Simulation summary

When beta-WB [Cmcm] (uniaxially strained by +0.5% along [001]) is calculated with r2SCAN, the unit-cell parameter a is 3.159 angstrom, the lattice parameter b is 8.443 angstrom, the lattice constant c is 3.110 angstrom, the calculated density is 15.59 g/cc, the nearest-neighbor distance averaged over all atoms is 2.097 angstrom and the smallest first-neighbour distance of tungsten is 2.325 angstrom. In experiments on WB (oC8, Cmcm), a = 3.19 Å (on the paper's own axes). In experiments on unstrained WB (β, Cmcm), the density is 16 g/cm³. We ran r2SCAN on tetragonal YScSe$_2$ [P4/mmm] and found that its unit-cell parameter a is 3.983 angstrom, its lattice constant c is 5.631 angstrom, its calculated density is 5.425 g/cc and its nearest-neighbor distance averaged over all atoms is 2.815 angstrom. When Na2CuAs [Cmcm] (+2% uniaxial strain along [001]) is calculated with HSE06, the unit-cell parameter a is 8.826 angstrom, the lattice parameter b is 7.121 angstrom, the lattice constant c is 5.445 angstrom, the calculated density is 3.579 g/cc, the nearest-neighbor distance averaged over all atoms is 2.672 angstrom and the smallest first-neighbour distance of arsenic is 2.338 angstrom. When trigonal HfTiVN$_3$ [P3m1] (+1.6% (0001) biaxial strain) is calculated with r2SCAN, the unit-cell parameter a is 3.115 angstrom, the lattice constant c is 7.238 angstrom, the calculated density is 8.715 g/cc, the nearest-neighbor distance averaged over all atoms is 2.146 angstrom, the smallest first-neighbour distance of hafnium is 2.188 angstrom and the maximum first-shell bond length around hafnium is 2.222 angstrom. We ran r2SCAN on monoclinic SiO$_2$ [C2] and found that its unit-cell parameter a is 7.602 angstrom, its lattice parameter b is 11.96 angstrom, its lattice constant c is 4.913 angstrom, its calculated density is 1.954 g/cc, its nearest-neighbor distance averaged over all atoms is 1.612 angstrom and its ∠(a, c) of the conventional cell is 113.8 °. As measured, SiO2 (amorphous) has a density of 2.27 g/cm³ (300 K). We ran HSE06 on stannite Ag$_2$ZnSnS$_4$ (-1% (110) biaxial strain) and found that its unit-cell parameter a is 5.512 angstrom, its lattice constant c is 12.10 angstrom, its calculated density is 4.772 g/cc, its nearest-neighbor distance averaged over all atoms is 2.415 angstrom, its smallest first-neighbour distance of silver is 2.545 angstrom and its maximum first-shell bond length around silver is 2.554 angstrom. Experiment gives unstrained Ag2ZnSnS4 (pirquitasite, I-4) a density of 4.822 g/cm³ (calculated from X-ray cell, X-ray diffraction). Experiment gives unstrained Ag2ZnSnS4 (pirquitasite, stannite type, I-42m) a = 5.786, c = 10.829 Å. When trigonal HgSe [P3$_2$21] (uniaxially strained by -2.25% along [1$\bar{1}$00]) is calculated with HSE06, the unit-cell parameter a is 4.467 angstrom, the lattice constant c is 9.952 angstrom and the calculated density is 7.982 g/cc. When unstrained HgSe (tiemannite, F-43m) is measured, the density is 8.24 g/cm³ (calculated from X-ray cell). When CdZn3Se4 [P-4m2] is calculated with r2SCAN, the unit-cell parameter a is 4.073 angstrom, the lattice constant c is 11.65 angstrom, the calculated density is 5.367 g/cc and the nearest-neighbor distance averaged over all atoms is 2.483 angstrom. We ran PBEsol on Sc3As2S [P-3m1] and found that its unit-cell parameter a is 3.769 angstrom, its lattice constant c is 9.220 angstrom, its calculated density is 4.638 g/cc and its nearest-neighbor distance averaged over all atoms is 2.656 angstrom. When rhombohedral K$_2$BaMo$_2$O$_8$ [R$\bar{3}$m] is calculated with HSE06, the unit-cell parameter a is 6.081 angstrom, the lattice constant c is 21.40 angstrom, the calculated density is 3.892 g/cc, the nearest-neighbor distance averaged over all atoms is 1.975 angstrom and the average distance d$_{avg}$ from Mo to the 4 nearest atoms is 1.756 angstrom. We ran r2SCAN on monoclinic ordered Ga$_{0.25}$Al$_{0.75}$As$_{0.5}$P$_{0.25}$Sb$_{0.25}$ [Cm] and found that its unit-cell parameter a is 8.128 angstrom, its lattice parameter b is 8.135 angstrom, its lattice constant c is 5.744 angstrom, its calculated density is 3.963 g/cc, its nearest-neighbor distance averaged over all atoms is 2.451 angstrom and its ∠(a, c) of the conventional cell is 90.05 °. We ran PBEsol on rock-salt AgCl and found that its unit-cell parameter a is 5.445 angstrom, its calculated density is 5.898 g/cc, its nearest-neighbor distance averaged over all atoms is 2.722 angstrom and its average distance d$_{avg}$ from Cl to the 6 nearest atoms is 2.722 angstrom. Measurements on it find a = 5.54 Å and a density of 5.6 g/cm³ (cerargyrite). We ran r2SCAN on trigonal ordered Sn$_{0.5}$Ge$_{0.5}$ [P3m1] (+0.75% (11$\bar{2}$0) biaxial strain) and found that its unit-cell parameter a is 4.341 angstrom, its lattice constant c is 14.36 angstrom, its calculated density is 5.454 g/cc, its nearest-neighbor distance averaged over all atoms is 2.616 angstrom, its smallest first-neighbour distance of germanium is 2.490 angstrom and its maximum first-shell bond length around germanium is 2.680 angstrom. When Y2O2Te [I4/mmm] is calculated with PBEsol, the unit-cell parameter a is 3.889 angstrom, the lattice constant c is 12.30 angstrom, the calculated density is 6.022 g/cc, the nearest-neighbor distance averaged over all atoms is 2.459 angstrom, the smallest first-neighbour distance of oxygen is 2.223 angstrom and the maximum first-shell bond length around oxygen is 2.223 angstrom. We ran rVV10 on triclinic RhO$_2$F$_6$ [P$\bar{1}$] (P = 4 GPa) and found that its unit-cell parameter a is 4.662 angstrom, its lattice parameter b is 4.807 angstrom, its lattice constant c is 4.869 angstrom, its calculated density is 3.959 g/cc, its nearest-neighbor distance averaged over all atoms is 1.721 angstrom and its smallest first-neighbour distance of rhodium is 1.870 angstrom. We ran r²SCAN+D3(BJ) on rhombohedral Bi$_3$SbSe$_2$Te$_4$ [R3m] (uniaxially strained by +1.5% along [1$\bar{1}$00]) and found that its unit-cell parameter a is 4.328 angstrom, its lattice constant c is 60.43 angstrom, its calculated density is 7.267 g/cc, its nearest-neighbor distance averaged over all atoms is 3.001 angstrom, its smallest first-neighbour distance of bismuth is 2.886 angstrom and its maximum first-shell bond length around bismuth is 3.274 angstrom. When orthorhombic Cs$_2$Pd$_2$PtSe$_4$ [Fmmm] (-0.75% (010) biaxial strain) is calculated with r2SCAN, the unit-cell parameter a is 6.470 angstrom, the lattice parameter b is 11.43 angstrom, the lattice constant c is 14.30 angstrom, the calculated density is 6.216 g/cc, the nearest-neighbor distance averaged over all atoms is 2.763 angstrom and the smallest first-neighbour distance of cesium is 3.783 angstrom. When epsilon1-Cu$_3$Ge [Pmmn] (-0.75% (001) biaxial strain) is calculated with r2SCAN, the unit-cell parameter a is 4.147 angstrom, the lattice parameter b is 5.202 angstrom, the lattice constant c is 4.563 angstrom, the calculated density is 8.883 g/cc, the nearest-neighbor distance averaged over all atoms is 2.558 angstrom and the smallest first-neighbour distance of germanium is 2.554 angstrom. Experiment gives Cu3Ge (Pmmn) a = 4.2 Å (on the paper's own axes). We ran r2SCAN on CuSnAsTe [R3m] and found that its unit-cell parameter a is 4.257 angstrom, its lattice constant c is 20.78 angstrom, its calculated density is 5.878 g/cc and its nearest-neighbor distance averaged over all atoms is 2.499 angstrom. When rhombohedral ordered Ge$_{0.5}$Si$_{3.5}$C [R3m] (-2% (0001) biaxial strain) is calculated with PBEsol, the unit-cell parameter a is 3.472 angstrom, the lattice constant c is 45.21 angstrom, the calculated density is 3.095 g/cc, the nearest-neighbor distance averaged over all atoms is 2.108 angstrom, the smallest first-neighbour distance of silicon is 1.892 angstrom and the maximum first-shell bond length around silicon is 2.343 angstrom. When tetragonal ordered Ba$_{0.5}$Sr$_{1.5}$Zn [P4mm] is calculated with r2SCAN, the unit-cell parameter a is 3.997 angstrom, the lattice constant c is 14.60 angstrom, the calculated density is 3.780 g/cc and the nearest-neighbor distance averaged over all atoms is 3.385 angstrom. When tetragonal SrPt$_2$B$_2$N [I4/mmm] (P = 5 GPa) is calculated with r2SCAN, the unit-cell parameter a is 3.828 angstrom, the lattice constant c is 10.49 angstrom, the calculated density is 11.10 g/cc, the nearest-neighbor distance averaged over all atoms is 1.911 angstrom and the mean distance between the platinum site and the 4 closest atoms is 2.267 angstrom. We ran r2SCAN on orthorhombic NiSn$_4$ [Fmmm] and found that its unit-cell parameter a is 6.209 angstrom, its lattice parameter b is 6.215 angstrom, its lattice constant c is 12.27 angstrom, its calculated density is 7.488 g/cc, its nearest-neighbor distance averaged over all atoms is 2.700 angstrom and its average distance d$_{avg}$ from Sn to the 8 nearest atoms is 2.994 angstrom. We ran r2SCAN on Ruddlesden–Popper Sr$_4$Ti$_3$O$_{10}$ (+0.8% (110) biaxial strain) and found that its unit-cell parameter a is 3.911 angstrom, its lattice constant c is 28.37 angstrom, its calculated density is 5.006 g/cc, its nearest-neighbor distance averaged over all atoms is 2.117 angstrom, its smallest first-neighbour distance of oxygen is 1.955 angstrom and its maximum first-shell bond length around oxygen is 2.004 angstrom. Measurements on unstrained Sr4Ti3O10 (Ruddlesden-Popper n=3, I4/mmm) find a = 3.9 Å. We ran r²SCAN+D3(BJ) on trigonal Hf$_2$TaSe$_4$Te$_2$ [P3m1] (uniaxially strained by +0.5% along [1$\bar{1}$00]) and found that its unit-cell parameter a is 3.745 angstrom, its lattice constant c is 19.26 angstrom, its calculated density is 7.895 g/cc, its nearest-neighbor distance averaged over all atoms is 2.687 angstrom, its smallest first-neighbour distance of hafnium is 2.638 angstrom and its maximum first-shell bond length around hafnium is 2.866 angstrom. When tetragonal TiNi$_2$Al$_3$ [P4/mmm] is calculated with r2SCAN, the unit-cell parameter a is 2.854 angstrom, the lattice constant c is 9.683 angstrom, the calculated density is 5.182 g/cc, the nearest-neighbor distance averaged over all atoms is 2.533 angstrom and the average distance d$_{avg}$ from Ni to the 8 nearest atoms is 2.477 angstrom. When orthorhombic BeZnSe$_2$ [Pmn2$_1$] is calculated with r2SCAN, the unit-cell parameter a is 3.819 angstrom, the lattice parameter b is 7.681 angstrom, the lattice constant c is 5.410 angstrom, the calculated density is 4.862 g/cc, the nearest-neighbor distance averaged over all atoms is 2.282 angstrom and the minimum distance from Zn to any other atom is 2.423 angstrom. We ran r2SCAN on tetragonal YZnSn$_2$ [P4/nmm] (-1% (001) biaxial strain) and found that its unit-cell parameter a is 4.293 angstrom, its lattice constant c is 9.993 angstrom, its calculated density is 7.064 g/cc, its nearest-neighbor distance averaged over all atoms is 2.930 angstrom, its smallest first-neighbour distance of tin is 2.779 angstrom and its maximum first-shell bond length around tin is 3.289 angstrom. When tetragonal ordered Mg$_{0.25}$Zn$_{0.75}$S [P$\bar{4}$m2] is calculated with r2SCAN, the unit-cell parameter a is 3.853 angstrom, the lattice constant c is 10.94 angstrom, the calculated density is 3.563 g/cc and the nearest-neighbor distance averaged over all atoms is 2.353 angstrom. When half-Heusler HfPtGe [F-43m] is calculated with r2SCAN, the unit-cell parameter a is 6.127 angstrom, the calculated density is 12.88 g/cc, the nearest-neighbor distance averaged over all atoms is 2.653 angstrom, the smallest first-neighbour distance of germanium is 2.653 angstrom and the maximum first-shell bond length around germanium is 2.653 angstrom. When monoclinic Ba$_3$Sr$_3$P$_3$ICl$_2$ [Cm] (-3.6% (001) biaxial strain) is calculated with HSE06, the unit-cell parameter a is 7.639 angstrom, the lattice parameter b is 13.23 angstrom, the lattice constant c is 8.283 angstrom, the calculated density is 4.026 g/cc, the nearest-neighbor distance averaged over all atoms is 3.065 angstrom and the smallest first-neighbour distance of chlorine is 3.280 angstrom. When monoclinic Sr$_2$MgB$_2$O$_6$ [C2/m] is calculated with PBEsol, the unit-cell parameter a is 9.013 angstrom, the lattice parameter b is 5.135 angstrom, the lattice constant c is 6.072 angstrom, the calculated density is 4.278 g/cc, the nearest-neighbor distance averaged over all atoms is 1.660 angstrom and the ∠(a, c) of the conventional cell is 118.8 °. Experiment gives Sr2MgB2O6 (C2/m) a = 9.046, b = 5.158, c = 6.103 Å (single crystal, 113 K, single-crystal X-ray diffraction, on the paper's own axes).